DFT results

SbFeCTe [No. 31]
functional: r2SCAN
mean density of states in a window of roughly ±0.2 eV centred on EF: 0.565 states/eV per atom
maximum spin magnetic moment on a single atom: 2.623 μB

WMo3S4Se4 [No. 156], uniaxial [11-20] strain of +3%
functional: PBE+D3(BJ)
theoretical band gap: 0.45 eV

RbYOTe [No. 25], (001) biaxial strain, ε∥ = -2.25%, ε⊥ = 0
functional: PBE
remark: without LO-TO splitting
ω_max(Γ): 395 1/cm

LiNbO3 [Amm2]
functional: PET-MAD-S 1.6 (machine-learned potential)
volume: 12.4 Å³/atom
experiment: LiNbO3 (R3c): volume 10.62 Å³/atom (diffraction)

InAlSb2 [I-42d]
functional: PBEsol
lattice parameter along the a axis: 6.339 Å
unit-cell edge length c: 12.66 Å
mass density: 5.031 g cm⁻³
average distance from each atom to its closest neighbor: 2.709 Å
min. Al–1NN distance: 2.672 Å
first-shell Al bond distance (max.): 2.672 Å

antiperovskite Sc3BIn
functional: MACE-MPA-0 (machine-learned potential)
volume: 20.1 Å³/atom
experiment: volume 18.96 Å³/atom (diffraction)

calcite LuBO3
functional: PBEsol
conduction-band effective mass: 0.47 m_0

pyrochlore Y2Hf2O7, uniaxial [110] strain of +1%, laterally clamped
functional: PET-OMat-S (machine-learned potential)
total energy per atom referenced to zero strain: 1.197 meV/atom
applied uniaxial stress (σ > 0 for tension): 2.868 GPa